| crystal | symmetry | case | method | remark | result | observed |
|---|---|---|---|---|---|---|
| Y2AlSi2(100) | Immm | 6.1 Å thick layer | PET-MAD-S 1.6 (machine-learned potential) | - | γ_surf 1.48 J/m^2 | - |
| TiTaNb2C2 | P3m1 | Hf(Ta), site fraction 1/4 | DFT (PBEsol) | - | substitution energy 0.06 eV | - |
| In2GaSb2As | Cm | - | DFT (PBE) | - | shortest interatomic contact 2.495 Å | - |
| Tl6TaNbSe8 | P-43m | - | PET-MAD-S 1.6 (machine-learned potential) | - | shear modulus (VRH average) 5.98 GPa; E_VRH 16.45 GPa; highest zone-center phonon frequency of the computed cell 308.6 cm-1; excess enthalpy over a mechanical mixture of I-43m Tl3NbSe4 and I-43m Tl3TaSe4 -0.035 meV/atom; Poisson's ratio from the Hill-averaged bulk and shear moduli 0.376; longitudinal wave velocity of the polycrystalline aggregate 2.077 km/s | - |
| KAgTe | P4/nmm | (100) surface, 7.1 Å film | PBE+D3(BJ) | doubtful: it includes the strain energy of another functional's geometry | γ_surf 0.47 J/m^2 | - |
| LiH | Fm-3m | - | PBEsol+D3(BJ) | - | shear modulus (VRH average) 52.15 GPa; E_VRH 110.2 GPa; second-order elastic constant C11 110.1 GPa; second-order elastic constant C12 7.05 GPa; second-order elastic constant C44 52.57 GPa | shear modulus 35.6 GPa (powder, ultrasonic pulse-echo), Young's modulus 77.6 GPa (polycrystal, 298 K, 7Li isotope, ultrasound), C11 66.8 GPa (single crystal, 298 K, 7Li isotope, adiabatic), C12 15.4 GPa (single crystal, 298 K, 7Li isotope, adiabatic), C44 46.04 GPa (single crystal, 298 K, natural Li isotopes, adiabatic) |
| In | Im-3m | - | r2SCAN meta-GGA | - | unit-cell edge length a 3.765 Å | - |
| Na2O6IBr | P2_1 | - | MACE-MPA-0 (machine-learned potential) | - | compression modulus 22 GPa | - |